First-principles data

When GaAlAsSb in R3m (+1.5% uniaxial strain parallel to [0001]) is calculated with DFT (PBEsol), the calculated lowest direct band-gap energy E_dir is 0.332 eV.

We ran HSE06@PBE on AlSiGeTaO8 in I-4m2 ((001) in-plane biaxial strain of +1%, no out-of-plane cell relaxation) and found that its calculated lowest direct band-gap energy E_dir is 5.813 eV.

We ran DFT (r2SCAN) on 2H-SiC in P63mc (-0.5% uniaxial strain along [11-20]) and found that its calculated lowest direct band-gap energy E_dir is 4.455 eV. Measurements on unstrained SiC (cubic, F-43m) find a smallest direct gap of 6.0 eV (300 K).

When hexagonal InGaO3 is calculated with DFT (r2SCAN), the calculated lowest direct band-gap energy E_dir is 2.410 eV. As measured, InGaO3 (β-Ga2O3 type, C2/m) has a band gap of 3.3 eV (approximate).

When CuInBr4 in C2/m (on the lattice of CuGaBr4) is calculated with WC, the calculated lowest direct band-gap energy E_dir is 0.467 eV.

We ran DFT (PBEsol) on Cd2TiSnO6 in R3 and found that its calculated lowest direct band-gap energy E_dir is 2.297 eV.

We ran DFT (r2SCAN) on CuAlTi2O6 in R3 (-3% [1-100] uniaxial strain, lateral dimensions fixed) and found that its calculated lowest direct band-gap energy E_dir is 1.115 eV.

When BaGa2ZrO6 in P4/mmm is calculated with LDA (VWN), the calculated lowest direct band-gap energy E_dir is 2.194 eV.

When rhombohedral rubidium germanium triiodide is calculated with GW (G₀W₀@PBE), the calculated lowest direct band-gap energy E_dir is 0.698 eV.

We ran DFT (PBE) on Na2TaNO6 in R32 and found that its calculated lowest direct band-gap energy E_dir is 1.693 eV.

We ran GLLB-SC on Tl3AsS3 in R3m ([0001], [11-20] shear strain component = +4.5%) and found that its calculated lowest direct band-gap energy E_dir is 1.713 eV.

When Sr2MgWO6 (strontium magnesium tungstate) in I4/m (-0.8% uniaxial strain parallel to [001]) is calculated with HSE06@PBE, the calculated lowest direct band-gap energy E_dir is 4.854 eV. Experiment gives unstrained Sr2MgWO6 (I4/m) an optical gap of 3.6 eV (onset of absorption, approximate).

When ordered Hf0.5Zr0.5Se2 in P-3m1 ((0001) in-plane biaxial strain of +2.25%, no out-of-plane cell relaxation) is calculated with PBE+D3(BJ), the calculated lowest direct band-gap energy E_dir is 0.882 eV.

We ran HSE03 on ZrTiCo2P2 in P-4m2 and found that its calculated lowest direct band-gap energy E_dir is 1.782 eV.

We ran HSEsol on B20 iron monosilicide ((001) biaxial strain, ε = -0.8%) and found that its calculated lowest direct band-gap energy E_dir is 1.452 eV. Experimentally, unstrained FeSi (P213) has a smallest direct gap of 0.08 eV (single crystal, 4.2 K, infrared reflectivity and THz spectroscopy).

When B1 zinc monoxide ((001) biaxial strain, ε = +4.5%) is calculated with HSE06@PBE, the calculated lowest direct band-gap energy E_dir is 3.018 eV. Measurements on unstrained ZnO (hexagonal, P63mc) find a band gap of 3.35 eV.

When GaAlO3 in R3 (+3% biaxial strain in the (0001) plane) is calculated with HSE06@PBE, the calculated lowest direct band-gap energy E_dir is 5.089 eV. When GaAlO3 (alloy, R-3c) is measured, the band gap is 6.45 eV (film, XPS energy-loss onset).

When Mg3Zn2CdS3Se3 in P31m is calculated with DFT (r2SCAN), the calculated lowest direct band-gap energy E_dir is 2.374 eV.

When GeSnS2Se2 in P3m1 is calculated with DFT (r2SCAN), the calculated lowest direct band-gap energy E_dir is 0.952 eV.

We ran DFT (PBE) on La2S3 in Pnma (+0.5% biaxial strain in the (001) plane) and found that its calculated lowest direct band-gap energy E_dir is 0.903 eV. When unstrained La2S3 (γ, Th3P4-defect structure, I-43d) is measured, the optical gap is 2.9 eV.

We ran DFT (LDA) on YAlO3 (yttrium monoaluminate) in R-3c ((0001) biaxial strain, ε = +1.5%) and found that its calculated lowest direct band-gap energy E_dir is 4.946 eV.

We ran PBE+rVV10L on Ge9Si in Imm2 and found that its calculated lowest direct band-gap energy E_dir is 0.254 eV.

We ran hybrid DFT (HSE06) on Ba2PbSnO6 in Fm-3m (in the Ba2TiSnO6 lattice) and found that its calculated lowest direct band-gap energy E_dir is 1.643 eV.

When rutile-type silicon(IV) oxide is calculated with GW (G₀W₀@LDA), the calculated lowest direct band-gap energy E_dir is 8.273 eV. As measured, it has an optical gap of 8.75 eV (single crystal, 290 K, optical absorption threshold).

When B4AlSbAs4 in Cm (+4.5% shear strain between [010] and [001]) is calculated with HSE06@PBE, the calculated lowest direct band-gap energy E_dir is 1.541 eV.

When Ga5AlAs6 in P3m1 ((0001) biaxial strain, ε = +2.4%) is calculated with HSE06@PBE, the calculated lowest direct band-gap energy E_dir is 0.823 eV.

When ScGe2TaO6 in Fm-3m (8 GPa) is calculated with PW91, the calculated lowest direct band-gap energy E_dir is 1.749 eV.

When GeSc2Se2Te2 in I-4m2 ((001) in-plane biaxial strain of +1.6%, no out-of-plane cell relaxation) is calculated with DFT (PBE), the calculated lowest direct band-gap energy E_dir is 0.429 eV.

When CdZnSSe in Cm ((010) biaxial strain, ε = -3%) is calculated with HSE06@PBE, the calculated lowest direct band-gap energy E_dir is 2.073 eV. Experimentally, Cd0.5Zn0.5S0.5Se0.5 (wurtzite, P63mc) has a band gap of 2.45 eV (film, 300 K, optical transmission).

We ran DFT (PBE) on Pb2HfZrO6 in P4/mmm (4 GPa) and found that its calculated lowest direct band-gap energy E_dir is 2.441 eV.

We ran PBE0 on ordered Mo0.5W0.5Te2 in P-6m2 and found that its calculated lowest direct band-gap energy E_dir is 1.972 eV.

We ran PBE0@PBE on InGa3Se2S2 in P3m1 (+1.5% uniaxial strain parallel to [1-100]) and found that its calculated lowest direct band-gap energy E_dir is 2.253 eV.